Task: estimate the r²SCAN result for ordered Cd0.5Zn0.5Se0.75Te0.25 (Pm).
Answer: theoretical VBM–CBM gap 1.21 eV

When BaCu2GeS4 (P3121) is measured, the band gap is 2.47 eV (powder).
Q: What does HSE give for BaCu2GeS4 (P3121)?
A: The theoretical VBM–CBM gap is 2.41 eV.

Q: What does evGW@r²SCAN give for NaAgF2 (P2_1/m) (uniaxial strain ε = +1% along [100])?
A: The theoretical VBM–CBM gap is 4.31 eV.

Q: What does HSE give for ordered Hg0.25Cd0.75Se0.75Te0.25 (P3m1) (lattice fixed to that of HgZn3Se3Te)?
A: The theoretical VBM–CBM gap is 0.66 eV.

As measured, Ca2CdP2 (Cmc21) has an optical gap of 1.98 eV (at an unstated temperature, by optical measurements).
Task: estimate the HSE result for Ca2CdP2 (P3m1).
Answer: theoretical VBM–CBM gap 1.43 eV

Task: estimate the HISS+SOC result for Hf2CuNi3Al2 (P-4m2).
Answer: theoretical VBM–CBM gap 0.00 eV

Q: What does GGA-PBEsol give for Mg3CuAg2 (P4/mmm)?
A: The theoretical VBM–CBM gap is 0.00 eV.

Q: What does HSE give for ordered Rb0.5Na0.5AgSe (P-3m1)?
A: The theoretical VBM–CBM gap is 0.95 eV.